IOSc (Pmmn) / rev-vdW-DF2 / calculated band gap 1.86 eV
BaCd18Zn17Se36 (I-42m) / HSEsol / calculated band gap 1.78 eV
GeTe (P63mc) / optB86b-vdW / calculated band gap 0.00 eV [experiment: GeTe (distorted rock salt, R3m): band gap = 0.6 eV]
PbI2 (Ibam) / HSE06+D3 / calculated band gap 2.35 eV [experiment: PbI2 (2H, P-3m1): band gap = 2.55 eV (series limit of Wannier exciton lines, optical absorption)]
Ba2F8LiNOTh2 (I-4m2) / HSE06 / calculated band gap 4.93 eV
BeCu2SiTe4 (I-4) / HSEsol / calculated band gap 1.44 eV
Al2HfO5 (Cmcm) / HSE06 / calculated band gap 6.82 eV
FeGa6Ni (Pmn2_1) / HSE06 / calculated band gap 0.00 eV
BiSb4Te2 (C2/m) / r2SCAN+D4 / calculated band gap 0.00 eV
CuS16TlZn14 (I-42m) / r2SCANh / calculated band gap 1.69 eV
rutile GeO2 (P42/mnm) / DD-r2SCANH with spin-orbit coupling / calculated band gap 5.07 eV [experiment: band gap = 4.68 eV (rutile, 10 K, optical absorption)]
w-AsB / HSE06 / calculated band gap 1.78 eV [experiment: AsB (zincblende, F-43m): band gap = 1.83 eV (single crystal, UV-Vis transmission)]